Simulation summary

Y2ZnS4 thiospinel, point defect Vac_S⁰, 28 atoms per supercell, pure elements as reference / DFT (r2SCAN) / formation enthalpy 4.3 eV
TiCrC2 (space group R-3m), point defect P_C, 1-in-14 replacement / DFT (PBE) / lattice parameter along the a axis 3.011 Å / unit-cell edge length c 14.61 Å / mean dopant–neighbour distance over the 6 closest atoms 2.351 Å
pyrite-type SiP2 (space group Pa-3), (001) surface, 5.7 Å film / optB86b-vdW (remark: doubtful) / work function 4.8 eV
RhRu2 (space group P-3m1), (10-10) surface, 11.7 Å film / DFT (LDA) / work function 4.7 eV
NbMo(1 1 0) surface (space group Pm-3m), film thickness 6.8 Å / PET-OMat-S (machine-learned potential) / surface formation energy 2.6 J/m^2
cubic K2CrF6 (space group Fm-3m) / revPBE (remark: doubtful) / N(E) within ~0.4 eV of E_F 0.423 states/eV per atom / spin polarisation of the electronic states near the Fermi level 100 %
ScGaZnO4(11-20) surface (space group R3m), film thickness 4.9 Å / DFT (r2SCAN) / CBM depth below vacuum 2.9 eV
Co2NiSi6(1 0 0) surface (space group Immm), film thickness 5.7 Å / DFT (PBE) / surface formation energy 1.6 J/m^2
B20 iron monosilicide, point defect Co_Fe, 25% Co doping / HSE03 (remark: doubtful: the moment doesn't fit the electron count, so bands are partly filled on this k-mesh) / theoretical highest occupied to lowest unoccupied eigenvalue gap 0.000 eV / M_tot per cell 4.727 μ_B / highest spin magnetic moment among all atomic sites 1.731 μ_B
15R-silicon carbide, point defect Vac_Si⁰ (site 2 of 5), periodic cell with 70 atoms / DFT (PBEsol) / M_tot per cell 2 μ_B / highest spin magnetic moment among all atomic sites 0.330 μ_B
Na4SiGeS6 (space group Cm) / DFT (PBE) / density 2.116 g/cm³ / average nearest-neighbor distance 2.378 Å / lattice parameter along the a axis 7.786 Å / b 13.14 Å / unit-cell edge length c 5.908 Å / ∠(a, c) of the conventional cell 90.23 °
α-tin monoxide (space group P4/nmm), 2D form, 2 ML / rev-vdW-DF2 / cleaving energy 0.4 J/m^2
TaNbO2S2 (space group Cm), 2D form, 1-layer / PBE+D3(BJ) / average nearest-neighbor distance 2.187 Å / thickness between the outermost atoms 3.410 Å / lattice parameter along the a axis 3.170 Å / b 5.299 Å
Ga6AsP4N (space group P1) / DFT (PBE) / mixing energy relative to Ga3P2N and Ga3AsP2 in the Cc structure 33.70 meV per atom
TiTaGe2Si2(1 0 0) surface (space group C2), film thickness 8.5 Å / PET-OMAD-S (machine-learned potential) / surface formation energy 1.8 J/m^2
InSbSTe2 (space group R3m) / PET-OMat-S+D3(BJ) (machine-learned potential) / E_form -0.2 eV/atom
Mg2Cd2Se3Te (space group P3m1), point defect Vac_Mg⁰ (next to 4 Se), periodic cell with 32 atoms / DFT (PBE) / average outward displacement of the defect's nearest neighbors 0.066 Å / largest host-atom relaxation distance 0.211 Å
epsilon-FeSi-type nickel monosilicide, point defect Al_Ni, 6.25% Al doping / DFT (LDA) / N(E) within ~0.4 eV of E_F 0.401 states/eV per atom
Sn2GeSeTe2(11-20) surface (space group P3m1), film thickness 6.4 Å / DFT (PBEsol) / surface formation energy 0.4 J/m^2
YNbO4 (yttrium niobate) (space group P2/c), (0 0 1) surface plane, film thickness 10.5 Å / DFT (PBEsol) / surface formation energy 1.0 J/m^2
KMgZn3AsO3 (space group Amm2) / DFT (LDA) (remark: doubtful: it includes the strain energy of another functional's geometry) / mixing energy relative to KZn4AsO3 and KMg4AsO3 in the P-6m2 structure 6.317 meV per atom
TaSe2, sheet / DFT (PBEsol) (remark: doubtful) / N(E) within ~0.4 eV of E_F 0.478 states/eV per atom
half-Heusler TiNiSi / MACE-MPA-0 (machine-learned potential) / E_form -0.7 eV/atom
ZnGeN2 (zinc germanium nitride) (space group R3m), point defect O_i⁰, -0.8% biaxial strain in the (0001) plane of the ordered structure, 28-atom supercell, referenced to the pure elements / DFT (PBE) (remark: doubtful: it includes the strain energy of another functional's geometry) / formation enthalpy 1.5 eV
PtAgCuZn (space group Pmm2) / optB86b-vdW / N(E) within ~0.4 eV of E_F 0.315 states/eV per atom
Ga2Al3As3Sb2 (space group Cm), neutral Sb vacancy (next to 4 Al), 30-atom cell / DFT (LDA) / theoretical highest occupied to lowest unoccupied eigenvalue gap 0.000 eV
FeTi2S4 (space group C2/m) / DFT (PBEsol) / lattice parameter along the a axis 12.24 Å / b 3.319 Å / unit-cell edge length c 5.671 Å / density 4.527 g/cm³ / average nearest-neighbor distance 2.294 Å / ∠(a, c) of the conventional cell 117.0 °; vs observed: a = 5.95, b = 3.421, c = 11.497 Å (monoclinic Cr3S4-type, 300 K, I12/m1 setting, powder X-ray diffraction, on the paper's own axes), density 3.95 g/cm³ (heideite)
HgS (mercury sulfide), thin (110)-oriented layer, ≈10 Å thick, S → Se substitution at the outermost S sites / DFT (PBEsol) / average nearest-neighbor distance 2.526 Å / thickness between the outermost atoms 9.009 Å / substituent–host NN distance in the slab 2.584 Å
monoclinic zirconia (space group P21/c) / DFT (PBE) / theoretical widest band gap in the vicinity of the Fermi level 3.647 eV / theoretical highest occupied to lowest unoccupied eigenvalue gap 3.647 eV; vs observed: band gap 5.5 eV
Cd6Te2S3Se (space group Cm) / Stillinger-Weber (force field) / G_H 29.65 GPa / Hill Young's modulus E_H 74.80 GPa / Γ-point frequency of the computational cell's topmost phonon branch 362.4 cm⁻¹ / mixing energy relative to Cd6S5Se and Cd6Te5Se in the Cm structure 23.12 meV per atom
WSiC2 (space group R3m) / PET-OMat-S (machine-learned potential) / V/N 12 Å3/atom
In2GaPAs2 (space group P3m1) / hybrid DFT (HSE06) / theoretical bandgap 0.5 eV